DFT results

crystal & space group & system & functional & remark & result & expt. \\
\hline
tetragonal In₂B₂P₃As & P-4m2, tetragonal & - & DFT (LDA) & - & lowest optical phonon frequency at Γ (imaginary shown as negative) 27.22 cm-1 & - \\
orthorhombic RuPt₅ & Cmmm, orthorhombic & on the lattice of RuIr5 & MACE-MPA-0 (machine-learned potential) & - & lowest optical phonon frequency at Γ (imaginary shown as negative) 117.1 cm-1 & - \\
orthorhombic LaPd₄Zn & Cmmm, orthorhombic & - & DFT (LDA) & - & D(E) averaged from about 0.2 eV below to about 0.2 eV above E_F 0.388 states/eV per atom & - \\
CdHg2Zn2Se5 & R3m & - & B1WC & - & computed band-gap energy 0.6 eV & - \\
tetragonal MnAlGe & I4mm, tetragonal & on the lattice of MnAlSi & BEEF-vdW & without LO-TO splitting & highest phonon wavenumber at q = 0 (without LO–TO splitting) 430 cm-1 & - \\
hexagonal ZrCuSn & P-6m2, hexagonal & - & DFT-HSE06 & - & c33 171.8 GPa; c44 75.83 GPa; highest Gamma-point phonon wavenumber of the calculated cell 218.4 cm-1; Poisson's ratio (Hill) 0.253; polycrystalline longitudinal sound velocity 5.071 km s⁻¹; shear sound speed (polycrystalline) 2.914 km s⁻¹ & - \\
orthorhombic Sr₂Ag & Pnnm, orthorhombic & at 4 GPa & DFT-r2SCAN & without LO-TO splitting & highest phonon wavenumber at q = 0 (without LO–TO splitting) 157 cm-1 & - \\
CaFe2O4-type SrIn₂O₄ & - & +1.2% uniaxial strain along [001] & PET-MAD-S 1.6+D3(BJ) (machine-learned potential) & - & E(ε) − E(0) 1.115 meV per atom; σ_uniaxial (tensile > 0) 2.250 GPa & - \\
HfMoSi2C4 & P3m1 & -2% biaxial strain in the (0001) plane & SOGGA11 & - & V/N 12 Å^3/atom & - \\
TiNb & Fd-3m & - & HSE12s & - & computed band-gap energy 0.0 eV & - \\
Sr6ZrO8 & Fm-3m & +3% uniaxial strain along [111] & vdW-DF3-opt2 & - & V/N 18 Å^3/atom & - \\
orthorhombic ordered PbSnS₀.₅Se₁.₅ & Pmm2, orthorhombic & -0.75% uniaxial strain along [010] & DFT-PBEsol & - & V/N 26 Å^3/atom & - \\
IrRhZn4Si2 & P-6m2 & - & DFT-r2SCAN & - & resistivity ρ at 300 K 13 micro-ohm cm & - \\
Cd4MgBeSe5Te & Cm & - & DFT-PBEsol & - & V/N 27 Å^3/atom & - \\
monoclinic KNO₂ & C2, monoclinic & - & DFT-HSE06 & - & computed band-gap energy 4.5 eV & - \\
tetragonal TaWGeSi₃ & P4mm, tetragonal & +1.6% biaxial strain in the (100) plane, other dimensions held & DFT-PBEsol & - & lowest optical phonon frequency at Γ (imaginary shown as negative) 130.0 cm-1 & - \\
tetragonal Sr₄As₂O & I4mm, tetragonal & - & DFT-PBEsol & - & enthalpy of formation -1.6 eV atom⁻¹ & - \\
orthorhombic ordered Cd₀.₂Hg₀.₈S₀.₄Se₀.₆ & Imm2, orthorhombic & - & DFT-HSE06 & - & computed direct band gap 0.298 eV; harmonic mean of the directional hole effective masses 0.093 m₀ & - \\
MgTi2Au3 & P4/mmm & - & PBEsol+DMFT & - & largest lasting magnetic moment of any d shell in the paramagnetic regime 0.537 Bohr magnetons; largest unscreened (instantaneous) d-shell local moment 1.721 Bohr magnetons; QP mass enhancement 1.487 & - \\
NaCa2AsO & P4/mmm & - & r²SCAN+D3(BJ) & - & V/N 19 Å^3/atom & - \\
orthorhombic LuScTe₂BrCl & Pmm2, orthorhombic & +3% biaxial strain in the (001) plane & HSE06+D3 & without LO-TO splitting & highest phonon wavenumber at q = 0 (without LO–TO splitting) 265 cm-1 & - \\
CdZnSSe & P3m1 & -2.4% biaxial strain in the (0001) plane & DFT-r2SCAN & - & V/N 23 Å^3/atom & - \\
tetragonal RuCu₂ & I4/mmm, tetragonal & - & LDA+SOC & - & D(E) averaged from about 0.2 eV below to about 0.2 eV above E_F 0.815 states/eV per atom; mean Fermi speed 4.126 10⁵ m/s & - \\
monoclinic Al₄NP₂As & Pm, monoclinic & - & DFT-PBEsol & - & Θ_D (elastic) 505.1 K & - \\
rhombohedral KAgF₆ & R-3m, rhombohedral & at 1.5 GPa & vdW-DF-cx & - & V/N 14 Å^3/atom & - \\
rhombohedral WS₂ & - & +0.5% uniaxial strain along [11-20] & rev-vdW-DF2 & without LO-TO splitting & highest phonon wavenumber at q = 0 (without LO–TO splitting) 424 cm-1 & WS2 (P63/mmc): highest zone-centre phonon 438 cm⁻¹ (at 300 K, by infrared reflectance, on a pressed pellet) \\
Ag2Al2SSe3 & C2 & - & DFT (LDA) & - & electron band mass 0.14 m₀ & - \\
monoclinic FeCoSnSi₃ & C2, monoclinic & - & DFT-PBEsol & - & D(E) averaged from about 0.4 eV below to about 0.4 eV above E_F 0.627 states/eV per atom; Voigt–Reuss–Hill shear modulus 89.54 GPa; aggregate Young's modulus Y (VRH) 228.7 GPa; highest Gamma-point phonon wavenumber of the calculated cell 368.6 cm-1; energy of mixing ΔE_mix (reference states: FeCoSn₄ and FeCoSi₄, both in space group I422) 126.5 meV per atom; Poisson's ratio (Hill) 0.277 & - \\
K2NaH2F & Cm & -1.2% biaxial strain in the (001) plane & DD-RSH-CAM & - & computed band-gap energy 6.6 eV & - \\
In3AlP2Sb2 & Pmm2 & - & DFT-PBEsol & - & lowest optical phonon frequency at Γ (imaginary shown as negative) 32.94 cm-1 & - \\
CdSn2Se2Te & P3m1 & -1.5% biaxial strain in the (0001) plane & r²SCAN-L & - & D(E) averaged from about 0.2 eV below to about 0.2 eV above E_F 0.037 states/eV per atom; E(ε) − E(0) 3.660 meV per atom; average in-plane stress (tensile positive) -1.117 GPa & - \\
rhombohedral ordered AlSb₀.₇₅As₀.₂₅ & R-3m, rhombohedral & - & PET-MAD-S 1.6 (machine-learned potential) & - & lowest optical phonon frequency at Γ (imaginary shown as negative) 53.90 cm-1 & - \\